Simulation summary

According to PBEsol, ilmenite CdTiO3 (remark: doubtful: two programs disagree under PBEsol) has a ΔH_f of -2.37 eV atom⁻¹. In experiments on CdTiO3 (R-3), the formation enthalpy is -1231 kJ/mol, or -2.551 eV/atom (298 K, Barin's thermochemical tables).
At the HSE06 level, a Cu_{Au} center (12-fold site) in tetragonal Mg-Au-Al compound MgAu5Al (P4/mmm, tetragonal) (site fraction 1/20) shows a DOS within ~0.4 eV of E_F of 0.254 states/eV per atom.